DFT-PBE predicts that GeZrO3 (space group Pm-3m) has a bulk modulus B of 159 GPa.

SevenNet-l3i5 (machine-learned potential) predicts that ScGa2AlN4 (space group P-42m) has a bulk modulus B of 157 GPa.

DFT-PBE gives In2GaP3 (space group P3m1) a bulk modulus B of 63 GPa.

PET-OMAD-S (machine-learned potential) gives Ga3In2P5 (space group R3m) a bulk modulus B of 71 GPa.

PET-MAD-S 1.6 (machine-learned potential) predicts that TaWMo2C4 (space group P-6m2) has a bulk modulus B of 262 GPa.

When HfO2 (PbCl2 type, Pnma) is measured, the bulk modulus is 340 GPa. PBE+D3(BJ) gives HfO2 (space group P-3m1) a bulk modulus B of 69 GPa.

PET-MAD-S 1.6 (machine-learned potential) predicts that Ti2ZrMoC4 (space group P2/m) has a bulk modulus B of 254 GPa.

MACE-MPA-0 (machine-learned potential) predicts that RhCo3 (space group Cmmm) has a bulk modulus B of 207 GPa.

When Ta (Im-3m) is measured, the bulk modulus is 196.1 GPa (300 K, from single-crystal elastic constants). DFT-PBEsol predicts that bcc tantalum has a bulk modulus B of 208 GPa.

PET-OMat-S (machine-learned potential) gives Mn2Co5Pt (space group P4/mmm) a bulk modulus B of 157 GPa.

DFT-PBEsol gives Lu4As3P (space group Pm-3m) a bulk modulus B of 90 GPa.

Measurements on Sb (trigonal, R-3m) find a bulk modulus of 42 GPa. PBE+D3(BJ) gives simple cubic antimony (initial symmetry R-3m) a bulk modulus B of 64 GPa.

Measurements on InN (Fm-3m) find a bulk modulus of 170 GPa. BLYP gives rock-salt indium nitride (space group Fm-3m) a bulk modulus B of 125 GPa.

MACE-MPA-0 (machine-learned potential) predicts that PbSnO3 (lead metastannate) (space group Pm-3m) (lattice fixed to that of PbTiO3) has a bulk modulus B of 246 GPa.

DFT-PBEsol predicts that AuGaAl (space group F-43m) has a bulk modulus B of 105 GPa.

PET-OMat-S (machine-learned potential) gives NbW2Mo (space group Pmmm) a bulk modulus B of 254 GPa.